First-principles data

When monoclinic CuBS2 in P21 is calculated with r²SCAN, the volume is 15.8 Å3/atom.

When substitutional bismuth on the arsenic site (Bi_As) in tetragonal CaPd2PAs in I4mm (1 in 9) is calculated with GGA-PBEsol, the density of states within about 0.4 eV of the Fermi energy is 0.396 states/eV per atom.

We ran r2SCAN+SOC on Sr substituting for Ca (14-fold site) in Ca2PdAu3In2 in P3m1 (1 in 8) and found that its density of states within about 0.4 eV of the Fermi energy is 0.418 states/eV per atom.

In the lab, undoped GeO2 (rutile, P42/mnm) shows a band gap of 4.68 eV (10 K, optical absorption). When substitutional lead on the germanium site (Pb_Ge) in rutile GeO2 in P42/mnm (25% Pb) is calculated with HLE16, the theoretical widest band gap in the vicinity of the Fermi level is 0.858 eV and the theoretical gap between the highest occupied and lowest unoccupied levels is 0.858 eV.

When the (110) surface of tetragonal TiPt in P4/mmm (17.7 Å film) is calculated with HSE (remark: doubtful: it includes the strain energy of another functional's geometry), the surface energy is 2.35 J m⁻².

We ran GGA-PBEsol on Mn5Co2 in C2/c and found that its volume is 10.1 Å3/atom.

We ran TM on cubic WCrMn4 in F-43m and found that its density of states within about 0.4 eV of the Fermi energy is 1.367 states/eV per atom.

We ran r²SCAN on orthorhombic Hf5NbRu6 in Immm and found that its enthalpy of formation is -0.76 eV/atom.